First-principles data

At the r²SCAN+D3(BJ) level, Al₄TeSeS₂ (P3m1, No. 156) shows a wavenumber of the lowest-lying optical phonon at the Brillouin zone centre (negative if imaginary) of 22.09 cm^-1.
According to optB88-vdW, tetragonal MgCu$_{2}$SnS$_{4}$ (I$\bar{4}$) has a hole eff. mass (directional harmonic avg.) of 0.296 m₀.
According to PET-OMat-S (machine-learned potential), t-HfO$_{2}$ (biaxial ε$_{∥}$ = -1%, (001) plane) has a wavenumber of the lowest-lying optical phonon at the Brillouin zone centre (negative if imaginary) of 74.46 cm^-1.
At the rev-vdW-DF2 level, h-BN (P63/mmc) (-1.5% biaxial strain in the (0001) plane) shows an effective mass of electrons of 0.53 m₀.
At the WC level, tetragonal NbTiN$_{2}$ (P4/mmm) shows a DOS within ~0.2 eV of E$_{F}$ of 0.440 states/eV per atom and a mean Fermi velocity ⟨v$_{F}$⟩ of 8.051 10⁵ m/s.
According to HSE06@PBE, fluorite CdF$_{2}$ (Fm$\bar{3}$m) has a computed band gap of 4.92 eV. As measured, it has a band gap of 8.0 eV (approximate).
According to r2SCAN, monoclinic InGaTeSe (P2/m) (-1.6% [001] uniaxial strain) has a maximum first-shell bond length around selenium of 3.138 angstrom and a strain averaged over the two transverse directions of 0.444 %.
At the r2SCAN level, PbZn4SeTe4 (R3m) shows a hole eff. mass (directional harmonic avg.) of 0.344 m₀.
At the PET-OMat-S (machine-learned potential) level, tetragonal RhCoPtAl$_{3}$ (P4mm) shows a wavenumber of the lowest-lying optical phonon at the Brillouin zone centre (negative if imaginary) of 90.32 cm^-1.
According to LDA, tetragonal CdZnO$_{2}$ (P$\bar{4}$m2) (shear strain of +4.5% between the [110] and [001] directions) (remark: without LO-TO splitting) has a highest phonon wavenumber at q = 0 (without LO–TO splitting) of 517 cm^-1.
At the PBEsol level, monoclinic Ru$_{2}$SnSi (P2$_{1}$) shows a formation energy of -0.29 eV atom⁻¹.
At the PBE level, Ruddlesden–Popper Sr$_{3}$Ti$_{2}$O$_{7}$ shows a hole eff. mass (directional harmonic avg.) of 1.441 m₀.
According to MACE-MPA-0+D3(BJ) (machine-learned potential), hexagonal K$_{3}$Cl$_{2}$Br (P$\bar{6}$m2) (P$\bar{6}$m2 ordering, 19% unlike pairs) has a formation energy of -2.09 eV atom⁻¹.
At the MACE-MPA-0 (machine-learned potential) level, orthorhombic HfZr$_{2}$GeO$_{8}$ (Pmm2) shows an atomic volume of 11.3 Å³/atom.
At the LDA level, orthorhombic Co$_{2}$PtSi$_{6}$ (Immm) shows a DOS within ~0.2 eV of E$_{F}$ of 0.273 states/eV per atom.
According to PBE, hexagonal Zr$_{9}$Mo$_{4}$Co (P6$_{3}$/mmc) has a total magnetic moment per atom of 0.00 Bohr magnetons per atom.
At the optB88-vdW level, monoclinic Fe$_{3}$NiP$_{4}$ (Pm) (-1.5% [100] uniaxial strain) shows an atomic volume of 11.7 Å³/atom.
At the LDA level, CoAgAl2 (P4/mmm) shows a DOS within ~0.2 eV of E$_{F}$ of 0.480 states/eV per atom, a mean Fermi velocity ⟨v$_{F}$⟩ of 4.516 10⁵ m/s, a spin polarization near E$_{F}$ of -2.89 % and a highest spin moment of any atom of 0.313 μB.
At the PBEsol level, CuAu-ordered Ga$_{2}$AsSb shows an atomic volume of 25.6 Å³/atom.
According to EAM (force field), B2 NiAl (biaxial ε$_{∥}$ = -3%, (110) plane) has a strain energy E$_{s}$ of 23.54 meV/atom and a mean in-plane normal stress in the tension-positive convention of -11.96 GPa.
At the HSE06 level, a 2D slab of ZrTiSeS$_{3}$O$_{2}$ (isotropic in-plane strain of +2%) shows a computed band gap of 1.80 eV.
At the r2SCAN level, a 2D slab of WMoSe$_{4}$ shows a wavenumber of the lowest-lying optical phonon at the Brillouin zone centre (negative if imaginary) of 104.0 cm^-1.
According to PBEsol, sylvite (KCl) has a mean electronic dielectric constant ε$_{∞}$ of 2.385, a long-wavelength index of refraction (isotropic average) of 1.544 and a Δn (n$_{e}$ − n$_{o}$) of 0.000. When it is measured, the electronic permittivity is 2.19 (square of refractive index) and the refractive index is 1.454 (at 10600 nm).
According to PBEsol, tetragonal HfZr$_{2}$TiO$_{8}$ (I$\bar{4}$2m) (biaxial ε$_{∥}$ = -3%, (110) plane) has a strain along the (110) plane normal of 3.683 %.
At the r2SCAN level, Y2MnCoO6 (P-6m2) (-1% biaxial strain in the (11-20) plane) (remark: not the ground state; doubtful: the cells may differ in a second way, such as a distortion that only some of them made, so their differences needn't come from the stated change) shows a DOS within ~0.2 eV of E$_{F}$ of 0.115 states/eV per atom, a spin polarization near E$_{F}$ of 25.98 % and a highest spin moment of any atom of 3.183 μB.
According to MACE-MPA-0+D3(BJ) (machine-learned potential), monoclinic LiPSe$_{2}$ (Cm) has a formation energy of -0.54 eV atom⁻¹.
According to PBE0, GeSiO4 (Cmmm) has a computed band gap of 5.90 eV.
At the PET-OMat-S (machine-learned potential) level, YAl4N5 (I4/mmm) (remark: without LO-TO splitting) shows a highest phonon wavenumber at q = 0 (without LO–TO splitting) of 806 cm^-1.
At the AM05 level, Cd4Te3S (Cm) shows a hole eff. mass (directional harmonic avg.) of 0.159 m₀.
According to MEAM (force field), cubic Fe (Fm$\bar{3}$m) has an atomic volume of 11.3 Å³/atom. In the lab, it shows a volume of 11.58 Å³/atom (diffraction).
At the PBE level, trigonal VSi$_{3}$C$_{4}$ (P3m1) shows a total magnetic moment per atom of 0.08 Bohr magnetons per atom.
At the MACE-MPA-0 (machine-learned potential) level, orthorhombic TaNb$_{3}$O$_{8}$ (Cmmm) shows a formation energy of -2.65 eV atom⁻¹.